Simulation summary

When the In2PSb(11-20) surface (P3m1) (film 6.7 angstroms in thickness) is calculated with WC (remark: doubtful: it includes the strain energy of another functional's geometry), the surface energy γ is 0.5 J m-2.
We ran SevenNet-0 (machine-learned potential) on an arsenic atom occupying an oxygen lattice site (site 1 of 2) in Li2TaNbO6 (R3) (1 in every 24 substituted) and found that its substitution energy is 5.4 eV.
When neutral selenium on the hafnium site (next to 3 S and 3 Se) in Hf2ZrS3Se3 (P3m1) (supercell of 36 atoms) is calculated with rev-vdW-DF2, the average outward breathing displacement of the defect's nearest neighbours is 0.023 Å and the largest atomic shift in the host crystal is 0.141 Å.
When neutral tin on the silicon site (3-fold site) in SnCSi (P3m1) (24-atom cell, μi = μi(pure element)) is calculated with DFT (r2SCAN) (remark: doubtful: it includes the strain energy of another functional's geometry), the defect formation energy is 1.5 eV.
We ran DFT (PBE) on a neutral vacant boron site in Na3BN2 (P2_1/c) (supercell of 24 atoms) and found that its total magnetic moment per cell is 1 μ_B and its maximum atom-resolved spin moment is 0.453 μ_B.
We ran PET-OMat-S (machine-learned potential) on the (010) surface of VW2CN2 (Amm2) (8.5 Å film) and found that its surface energy γ is 2.6 J m-2.
When MoWTe4 (P-1) is calculated with rev-vdW-DF2, the calculated largest energy gap near the Fermi level is 0.762 eV and the calculated energy gap between occupied and unoccupied states is 0.762 eV.
We ran hybrid DFT (HSE06) on neutral antimony on the sulfur site (next to 1 Bi and 2 Sb) in a sheet of BiSbS3 (supercell of 20 atoms) (remark: doubtful) and found that its conduction band minimum below the vacuum level is 6.0 eV.
When GaTeCl (Pnnm) is calculated with PBE+D3(BJ), the hole effective mass (harmonic mean over directions) is 0.357 mₑ.
When MnAsPO6 (P312) is calculated with MACE-MPA-0 (machine-learned potential), the bulk modulus K is 144 GPa.
When Cd3HgSeS3 (Pm) is calculated with DFT (PBE), the formation energy from the elements is -0.5 eV/atom.
When the PbSnSe2(11-20) surface (R-3m) (film 4.3 angstroms in thickness) is calculated with DFT (PBEsol), the mean nearest-neighbour distance is 2.754 Å, the extent of the slab's atomic coordinates along the surface normal is 2.032 Å and the shortest interatomic contact is 2.730 Å.
When a neutral vacant silicon site (site 4 of 5) in Pt7PdGeSi7 (Pm) (32-atom cell, μi = μi(pure element)) is calculated with DFT (PBEsol), the defect formation energy is 1.2 eV.
We ran DFT (PBE) on the L10 iron platinum(101) surface (film 17.5 angstroms in thickness) (remark: doubtful: it includes the strain energy of another functional's geometry) and found that its surface energy γ is 1.9 J m-2.
We ran DFT (LDA) on Hf2ZrS2Se4 (Cm) (remark: doubtful: it includes the strain energy of another functional's geometry) and found that its formation energy from the elements is -1.4 eV/atom.
We ran DFT (LDA) on the zinc silicon nitride(11-20) surface (P3m1) (film 7.7 angstroms in thickness) (remark: doubtful: it includes the strain energy of another functional's geometry) and found that its surface energy γ is 1.6 J m-2.
When YAlO3 (P3m1) is calculated with DFT (PBEsol), the mean atomic volume is 12 Å^3/atom. When YAlO3 (P63/mmc) is measured, the volume is 12.34 Å³/atom (diffraction).
We ran DFT (LDA) on an indium atom occupying a cadmium lattice site in MgCdTe2 (P4/mmm) (1 in every 8 substituted) and found that its unit-cell edge length a is 4.188 Å, its c-axis lattice parameter is 5.921 Å, its average distance from the impurity site to the 6 nearest atoms is 2.957 Å and its relative change in volume per atom is 0.451 %.
We ran DFT (PBEsol) on hexagonal tungstic oxide (P6/mmm) and found that its formation energy from the elements is -2.2 eV/atom. In the lab, WO3 (yellow, P21/c) shows a formation enthalpy of -840 kJ/mol (298 K).
We ran DFT (PBE) on the Ga2PAs(11-20) surface (P3m1) (film 7.9 angstroms in thickness) and found that its mean nearest-neighbour distance is 2.378 Å, its extent of the slab's atomic coordinates along the surface normal is 6.590 Å and its shortest interatomic contact is 2.325 Å.
When the GaAlAsSb(010) surface (Cm) (film 10.5 angstroms in thickness) is calculated with HSE06@PBE, the ionization potential is 5.2 eV.
When a neutral O vacancy (next to 2 Ru) in Ba3ZrRu2O9 (P63/mmc) (30-atom cell, from the pure elements) is calculated with PW91 (remark: doubtful: it includes the strain energy of another functional's geometry), the defect formation energy is 3.5 eV.
We ran PBE+D3(BJ) on a sheet of AlCl3 (C2/m) (2 layers) (remark: doubtful) and found that its electron effective mass m* is 1.26 mₑ.
When the Ni2AlBi(100) surface (Pmn2_1) (film 5.9 angstroms in thickness) is calculated with DFT (PBE), the work function φ is 4.4 eV.
When Hf2TiSe6 (C2/m) is calculated with PBE+D3(BJ), the average interlayer spacing is 6.013 Å.
We ran PW91 on the (100) surface of K4IrO4 (I4/m) (15.6 Å film) (remark: doubtful: it includes the strain energy of another functional's geometry) and found that its surface energy γ is 0.6 J m-2.
When a sheet of WSSe is calculated with PW91 (remark: doubtful), the ionization potential is 5.9 eV.
When a cesium atom occupying a silver lattice site in rock-salt silver(I) chloride (Fm-3m) (1 in every 16 substituted) is calculated with TPSS (remark: doubtful: it includes the strain energy of another functional's geometry), the substitution energy is -3.3 eV.
When an iodine atom occupying a selenium lattice site in SnSSe (P-3m1) (1 in every 8 substituted) is calculated with MACE-MPA-0 (machine-learned potential) (remark: doubtful: it includes the strain energy of another functional's geometry), the substitution energy is -0.1 eV.
When the thallium bismuth disulfide(11-20) surface (R-3m) (film 8.3 angstroms in thickness) is calculated with MACE-MPA-0 (machine-learned potential), the surface energy γ is 0.2 J m-2.
We ran hybrid DFT (HSE06) on AgCoGaO3 (Pmn2_1) and found that its magnetic moment is 0.5 μB/atom.
When copper(II) oxide (P4_2/mmc) is calculated with RPBE, the formation energy from the elements is -0.5 eV/atom. Measurements on CuO (monoclinic, C2/c) find a formation enthalpy of -155 kJ/mol (298 K).